Within r²SCAN, Co3Ge2Ni3Si2 in Cm, No. 8 is found to have an a-axis lattice constant of 11.70 Å, a unit cell dimension b of 3.796 Å, a unit-cell parameter c of 6.595 Å, a density ρ of 7.602 g/cm3, an average distance from each atom to its closest neighbor of 2.298 Å and a conventional unit cell angle β of 124.2 deg.

NbS3Te3Ti2 in P3m1, No. 156 (lattice fixed to that of Hf2NbS3Te3) was studied in optB88-vdW, where its DOS near EF (about ±0.2 eV) equals 0.659 states/eV per atom.

C10H8N2S2 in P21/c, No. 14 (at 1 gigapascals) was studied in r2SCAN+D3(BJ), where its mean atomic volume equals 9.9 A^3/atom. In experiments on C10H8N2S2 (P21/c) at ambient pressure, the volume is 10.94 Å³/atom (153 K, diffraction).

GeFBr in P21/m was studied in LDA, where its computed direct band gap equals 2.440 eV.

AlAuSc in P-62c, No. 190 ((10-10) plane strained biaxially by -1.6%) was studied in GGA-PBEsol, where its DOS near EF (about ±0.4 eV) equals 0.428 states/eV per atom and its average in-plane normal stress (+ tensile, − compressive) equals -2.977 GPa.

AgCN in R3m, No. 160 was studied in G0W0+BSE, where its binding energy Eb of the lowest-energy direct exciton equals 1.003 eV, its lowest bright exciton energy equals 5.012 eV and its refractive index at λ = 589 nm from the Bethe–Salpeter equation equals 1.883. In experiments on it, the refractive index is 1.94 (trigonal, at 589 nm, along c).

Within rVV10, C12H28NiP2Se4 in P21/c, No. 14 (at 3 gigapascals) is found to have a mean atomic volume of 9.1 A^3/atom. In the lab, C12H28NiP2Se4 (P21/c) at ambient pressure shows a volume of 10.85 Å³/atom (100 K, diffraction).

Br3Fe in R-3, No. 148 was studied in rVV10 (remark: not the ground state), where its mean atomic volume equals 27.5 A^3/atom.